Computed values

cubic MnNi2 (Fd-3m, #227) by r²SCAN (remark: not the ground state) → net magnetic moment μ 1.7 μB per atom
NbMoSeTe3 (P3m1), +3% biaxial strain in the (0001) plane, other dimensions held by rMGGAC → net magnetic moment μ 0.1 μB per atom
W2Mo4CoRu3 (Amm2) by r²SCAN → net magnetic moment μ 0.3 μB per atom
cubic Co4Ti3Al (Im-3m, #229) by optB88-vdW → net magnetic moment μ 0.2 μB per atom
La3FeO (Pm-3m) by r²SCAN → net magnetic moment μ 0.6 μB per atom
tetragonal CrPt5 (P4/mmm, #123) by GGA-PBEsol → net magnetic moment μ 0.1 μB per atom
trigonal Fe2Ga3 (P-3m1, #164) by optB88-vdW → net magnetic moment μ 0.8 μB per atom
L12 Mn3Ge (Pm-3m) by HISS → net magnetic moment μ 3.4 μB per atom [lab value: Mn3Ge (D0_22, I4/mmm): saturation moment per atom = 0.23 μB (298 K, composition Mn3.4Ge)]
full-Heusler MnFe2Si, under biaxial strain of -0.8% in the (110) plane by MVS → net magnetic moment μ 1.6 μB per atom [lab value: unstrained MnFe2Si (Fm-3m): saturation moment per atom = 0.625 μB (isothermal magnetization at 100 K)]
Cu3Au-type MnNi3, +2% [001] uniaxial strain by TM → net magnetic moment μ 1.3 μB per atom [lab value: unstrained MnNi3 (Cu3Au type, Pm-3m): saturation moment per atom = 1.1 μB (0 K, ordered state)]
Ca3Ru2Au (P4/mmm) by DFT-LDA (remark: doubtful) → net magnetic moment μ 0.3 μB per atom
tetragonal FePd2Cu (P4/mmm, #123), +1.5% [001] uniaxial strain by HSE (remark: doubtful: the cells may be in different spin or electronic states, so their differences needn't come from the stated change) → net magnetic moment μ 1.0 μB per atom